DFT results

crystal	symmetry	theory	energy of formation [eV/atom]	lab value
tetragonal bismuth oxyselenide	#139	hybrid DFT (HSE06)	-0.90	formation enthalpy -437.7 kJ/mol (298 K, temperature dependence of measured decomposition pressure)
rhombohedral sodium lutetium sulfide	#166	DFT (LDA)	-1.90	-
Zn3P2S8	P-4n2	hybrid DFT (HSE06)	-0.56	-
half-Heusler SnIrMn	-	revPBE	-0.14	-